Benchmark for Ca2CuO2Cl2 (I4/mmm)

Lattice constant c. Calculations give 14.88 Å with GGA-PBEsol, 14.5 Å with LDA, 15.2 Å with r²SCAN and 14.96 Å with rev-vdW-DF2. Experiment gives 14.975 Å (diffraction), 15.041 Å (tetragonal K2NiF4-type, 300 K, diffraction) and 15.032 Å (single crystal, 293 K, single-crystal X-ray diffraction).